With DFT-r2SCAN, we obtain for RbLiNp2S4 (space group Cmcm) an absolute value of eQV_zz/h at the lithium nucleus of 0.067 MHz and a highest NQR transition frequency for Li of 0.033 MHz.
Calculations on C8H24Br2N4 (space group P21/c) with r2SCAN+rVV10 yield a V/N of 8.7 Å³ per atom. In experiments on C8H24Br2N4 (P21/c), the volume is 9.16 Å³/atom (100 K, diffraction).